Simulation summary

[DFT (r2SCAN)] beta-Zn2P2O7 [C2/m] (remark: without LO-TO splitting): maximum zone-center phonon frequency (no LO-TO splitting) = 1120 cm^-1
[r²SCAN+rVV10] antimony(III) selenide [No. 11] (remark: has imaginary modes; without LO-TO splitting): maximum zone-center phonon frequency (no LO-TO splitting) = 218 cm^-1; vs experiment: Sb2Se3 (Pnma): highest zone-centre phonon 213 cm⁻¹ (at 300 K, by Raman spectroscopy, on a single crystal)
[DFT (r2SCAN)] luzonite Cu3AsS4 (remark: without LO-TO splitting): maximum zone-center phonon frequency (no LO-TO splitting) = 331 cm^-1
[r²SCAN+U] strontium cobaltite [No. 15] (remark: has imaginary modes; without LO-TO splitting): maximum zone-center phonon frequency (no LO-TO splitting) = 678 cm^-1
[DFT (r2SCAN)] Ba2Zn3F10 [C2/m] (remark: has imaginary modes; without LO-TO splitting): maximum zone-center phonon frequency (no LO-TO splitting) = 499 cm^-1
[r²SCAN+rVV10] CaAl2Si2-type BaCd2As2 (remark: without LO-TO splitting): maximum zone-center phonon frequency (no LO-TO splitting) = 166 cm^-1
[DFT (r2SCAN)] LiP5 [No. 33] (remark: without LO-TO splitting): maximum zone-center phonon frequency (no LO-TO splitting) = 495 cm^-1
[DFT (r2SCAN)] Nd2AuP2O [C2/m] (remark: has imaginary modes; without LO-TO splitting): maximum zone-center phonon frequency (no LO-TO splitting) = 445 cm^-1
[r²SCAN+U] MgCoP4O12 [No. 15] (remark: without LO-TO splitting): maximum zone-center phonon frequency (no LO-TO splitting) = 1338 cm^-1
[DFT (r2SCAN)] BaFe2As2 [I4/mmm] (remark: without LO-TO splitting): maximum zone-center phonon frequency (no LO-TO splitting) = 262 cm^-1; vs experiment: highest zone-centre phonon 260 cm⁻¹ (ThCr2Si2-type, single crystal, Raman scattering)
[r²SCAN+rVV10] AgBiO2 [No. 11] (remark: without LO-TO splitting): maximum zone-center phonon frequency (no LO-TO splitting) = 570 cm^-1
[DFT (r2SCAN)] KCuZrS3 [Cmcm] (remark: without LO-TO splitting): maximum zone-center phonon frequency (no LO-TO splitting) = 338 cm^-1
[DFT (r2SCAN)] hexalithium uranate [No. 166] (remark: without LO-TO splitting): maximum zone-center phonon frequency (no LO-TO splitting) = 719 cm^-1
[r²SCAN+rVV10] K(NH3)2NH2 [No. 20] (remark: without LO-TO splitting): maximum zone-center phonon frequency (no LO-TO splitting) = 3474 cm^-1
[DFT (r2SCAN)] η-Ta2N3 (remark: has imaginary modes; without LO-TO splitting): maximum zone-center phonon frequency (no LO-TO splitting) = 793 cm^-1
[DFT (r2SCAN)] lanthanum dioxycarbonate [No. 15] (remark: without LO-TO splitting): maximum zone-center phonon frequency (no LO-TO splitting) = 1568 cm^-1
[r²SCAN+rVV10] Dy4Te3S4 [C2/m] (remark: without LO-TO splitting): maximum zone-center phonon frequency (no LO-TO splitting) = 329 cm^-1
[DFT (r2SCAN)] Ba3ZnRuIrO9 [No. 164] (remark: has imaginary modes; without LO-TO splitting): maximum zone-center phonon frequency (no LO-TO splitting) = 756 cm^-1
[DFT (r2SCAN)] Y2AgCuO4 [No. 187] (remark: without LO-TO splitting): maximum zone-center phonon frequency (no LO-TO splitting) = 708 cm^-1
[DFT (r2SCAN)] rhodium diantimonide [No. 14] (remark: without LO-TO splitting): maximum zone-center phonon frequency (no LO-TO splitting) = 232 cm^-1
[r²SCAN+rVV10] BaAgSb [No. 187] (remark: without LO-TO splitting): maximum zone-center phonon frequency (no LO-TO splitting) = 150 cm^-1
[r²SCAN+U] perovskite KVF3 [Pm-3m] (remark: without LO-TO splitting): maximum zone-center phonon frequency (no LO-TO splitting) = 479 cm^-1
[r²SCAN+rVV10] BaYCuTeS2 [No. 63] (remark: has imaginary modes; without LO-TO splitting): maximum zone-center phonon frequency (no LO-TO splitting) = 277 cm^-1
[r²SCAN+rVV10] TiP2Se6 [No. 146] (remark: without LO-TO splitting): maximum zone-center phonon frequency (no LO-TO splitting) = 514 cm^-1